Q: What does r²SCAN give for Co<sub>3</sub>Li<sub>4</sub>O<sub>16</sub>Sn<sub>5</sub> [Cm]?
A: The net spin moment is 0.11 μB/atom.

Task: estimate the PBE+U result for B<sub>10</sub>Gd<sub>2</sub>Pt [Pbam].
Answer: net spin moment 0.00 μB/atom

Q: What does revPBE give for Cl<sub>2</sub>InP<sub>2</sub>V [Pm]?
A: The net spin moment is 0.33 μB/atom.

Task: estimate the PBEsol result for Heusler AlFe<sub>2</sub>Mn (remark: not the ground state).
Answer: net spin moment 0.51 μB/atom
Measurements on it find a saturation moment per atom of 0.395 μB (magnetization).

Q: What does r2SCAN+rVV10 give for Ba3ZrOsO7 [I4mm] (on the lattice of Sr3ZrOsO7) (remark: doubtful: the run may have ended in a false, metastable or unconverged electronic or spin state)?
A: The net spin moment is 0.03 μB/atom.

Task: estimate the PBE result for AuCo<sub>3</sub>Na<sub>2</sub> [P6<sub>3</sub>/mmc].
Answer: net spin moment 0.81 μB/atom

Task: estimate the PBE result for CrSb2 [Pnnm] (remark: not the ground state).
Answer: net spin moment 0.67 μB/atom
Measurements on CrSb2 (I4/mcm) find a saturation moment per atom of 0.4 μB (saturation moment).

Q: What does PBE give for Mn<sub>3</sub>S<sub>4</sub> [Fd-3m] (+3.6% (111) biaxial strain, out-of-plane dimension fixed)?
A: The net spin moment is 0.43 μB/atom.

Task: estimate the MS2 result for Fe7PtPd6 [P4/mmm].
Answer: net spin moment 1.68 μB/atom

Task: estimate the HSE06 result for Br<sub>3</sub>La<sub>3</sub>Mn [Pm-3m] (FM ordering) (remark: doubtful).
Answer: net spin moment 0.71 μB/atom

Q: What does rev-vdW-DF2 give for ordered CuCrP<sub>0.5</sub>As<sub>0.5</sub> [P4mm] (+5.4% [110]/[001] shear strain)?
A: The net spin moment is 0.03 μB/atom.

Q: What does rSCAN give for Cl<sub>2</sub>CoF<sub>2</sub>Ni [Cmmm]?
A: The net spin moment is 0.17 μB/atom.

Q: What does PBE give for Se<sub>5</sub>VW [Pmn2<sub>1</sub>] (P = 2.5 GPa)?
A: The net spin moment is 0.14 μB/atom.

Q: What does PBEsol give for Cr<sub>3</sub>Mo<sub>4</sub>N<sub>7</sub> [C2/m]?
A: The net spin moment is 0.52 μB/atom.

Q: What does MS2 give for Co<sub>8</sub>TaTi<sub>3</sub> [R3m] (remark: doubtful)?
A: The net spin moment is 0.55 μB/atom.

Q: What does PBE+U give for Cr2Mn5SbO12 [C2/m]?
A: The net spin moment is 1.30 μB/atom.

Q: What does LDA give for NbTe<sub>4</sub>V [P-6m2]?
A: The net spin moment is 0.13 μB/atom.

Q: What does PBE give for Bi2RuFeO6 [R3]?
A: The net spin moment is 0.39 μB/atom.

Task: estimate the PW91 result for MnO<sub>3</sub>Ru [R3c].
Answer: net spin moment 0.60 μB/atom

Task: estimate the r2SCAN+rVV10 result for ordered Sr<sub>0.5</sub>Ca<sub>0.5</sub>RuO<sub>3</sub> [Imm2].
Answer: net spin moment 0.40 μB/atom

Q: What does PBE+U give for CoKMnO<sub>4</sub> [Pmmn]?
A: The net spin moment is 0.43 μB/atom.

Q: What does r²SCAN give for FeO<sub>5</sub>SrY<sub>2</sub> [P4/mbm]?
A: The net spin moment is 0.44 μB/atom.

Q: What does mBJ give for rutile-type F<sub>2</sub>V ((001)-plane biaxial strain: -1%)?
A: The net spin moment is 1.00 μB/atom.

Task: estimate the PBE result for OSm [P6<sub>3</sub>/mmc] (P = 12 GPa).
Answer: net spin moment 2.99 μB/atom

Q: What does optB88-vdW give for L12 NiPt3 [Pm-3m] (remark: doubtful)?
A: The net spin moment is 0.32 μB/atom.

Q: What does PBEsol give for monoclinic NiVSbO6 [Cc, No. 9] (fixed NiVBiO6 cell)?
A: The net spin moment is 0.22 μB/atom.

Q: What does TPSS give for C<sub>3</sub>CrTa<sub>2</sub> [Immm] ((001)-plane biaxial strain: +2%)?
A: The net spin moment is 0.36 μB/atom.

Task: estimate the vdW-DF-cx result for ordered CrSe<sub>0.25</sub>Te<sub>0.75</sub> [P4mm] (remark: not the ground state).
Answer: net spin moment 0.17 μB/atom

Task: estimate the rev-vdW-DF2 result for NiP<sub>2</sub>Se<sub>6</sub>Sn [C2].
Answer: net spin moment 0.17 μB/atom

Q: What does PBEsol give for CoFe<sub>4</sub> [Fmmm] ((001)-plane biaxial strain: +1%)?
A: The net spin moment is 2.28 μB/atom.

Task: estimate the WC result for Co2Rh [I4/mcm].
Answer: net spin moment 1.34 μB/atom

Q: What does r²SCAN give for beta-Ti?
A: The net spin moment is 1.45 μB/atom.